Formula; Symmetry; System; measured; Theory; Remark; Result
NaLi2Bi3S6; C2/m; -; -; DFT-PBE; -; elastic Debye temperature 242.0 K
AlInLi2S4; I-4; neutral Li vacancy (site 2 of 2), 32 atoms per supercell, pure elements as reference; -; DFT-PBE; doubtful: it includes the strain energy of another functional's geometry; defect formation energy 3.84 eV
Zr2HfCN2; P-3m1; -; -; DFT-PBEsol; -; energy of formation -1.67 eV per atom
Ga4AlSc3S12; R3; -; -; DFT (LDA); doubtful: it includes the strain energy of another functional's geometry; energy of mixing from ScGaS3 and AlGaS3 in the R3c structure 4.891 meV/atom
Zn2Sn3MgO6; Pm; neutral O vacancy (next to 3 Sn and 1 Zn), periodic cell with 24 atoms; -; vdW-DF-C09; -; "net spin moment of the cell 0.001 μB; largest spin moment on one atom 0.000 μB"
HgCd2S2Se(010); Cm; 8.3 Å thick film; -; DFT-r2SCAN; -; ionization potential 6.02 eV
MoTa(010); Cmmm; 9.2 Å thick film; -; EAM (force field); -; surface energy 2.15 J/m²
SiGe; Imm2; S on the Ge site, sublattice concentration 1/16; -; DFT-PBEsol; -; "lattice constant a 3.897 Å; lattice constant b 6.778 Å; lattice constant c 6.621 Å; mean distance from the doped site to its 4 nearest neighbours 2.563 Å; change in volume per atom -3.619 %"
MoAl2; Cmmm; -; -; DFT-r2SCAN; -; density of states within about 0.2 eV of the Fermi level 0.684 states/eV per atom
ferroelectric lithium metatantalate(11-20); R3c; 5.2 Å thick film; bulk LiTaO3 (R3c): band gap 4.8 eV (powder, UV-vis diffuse reflectance); vdW-DF; -; calculated band gap 3.83 eV
Sn4Se5S3; Cm; nanosheet, 2-layer-thick film; -; DFT (LDA); doubtful; ionization potential 6.27 eV
fluorite-type CoSi2; Fm-3m; (111) surface, 12.4 Å film; -; DFT-PBEsol; -; density of states within about 0.2 eV of the Fermi level 0.527 states/eV per atom
rock-salt indium(III) nitride; -; -; InN (wurtzite, P63mc): band gap 0.69 eV (0 K); MS2; doubtful: so small a gap may close between the k-points; calculated band gap 0.04 eV
Sr3BaH6N2Se12; P-6; -; -; PET-MAD-S 1.6+D3(BJ) (machine-learned potential); -; volume 21.9 Å³ per atom
TiHfSi4(010); Amm2; 3.6 Å thick film; -; DFT-PBEsol; -; surface energy 2.24 J/m²
Pt6NiPdSi8; Pm; -; -; MACE-MPA-0 (machine-learned potential); -; energy of formation -0.65 eV per atom
indium(III) arsenide; R-3m; Sn on the In site, 25% Sn doping, +0.8% biaxial strain in the (111) plane; -; DFT-PBEsol; -; density of states within about 0.4 eV of the Fermi level 0.463 states/eV per atom
ThCr2Si2-type Ni2LaAs2; -; -; -; DFT-r2SCAN; -; density of states within about 0.2 eV of the Fermi level 0.461 states/eV per atom
GeSn3Si2N8; Pm; -; -; MACE-MPA-0 (machine-learned potential); -; energy of formation -0.23 eV per atom
reidite (zirconium orthosilicate); I4_1/a; (001) facet, 7.8 Å thick film; -; DFT (LDA); doubtful: it includes the strain energy of another functional's geometry; surface energy 1.37 J/m²
TiO2; -; (001) film, about 14 Å thick, with S for the outermost O; -; DFT (LDA); -; calculated band gap 1.85 eV
manganese monosulfide; R-3m; -; -; DFT-PBE; -; "lattice constant a 3.645 Å; lattice constant c 8.825 Å"
ZrHfSe4; C2/m; nanosheet, 2-layer-thick film; -; r²SCAN+D3(BJ); -; ionization potential 5.92 eV
Bi3TeSe2; P-3m1; P substituting for Se (site 2 of 2), 25% P; -; PBE+D3; -; calculated gap between filled and empty levels 0.000 eV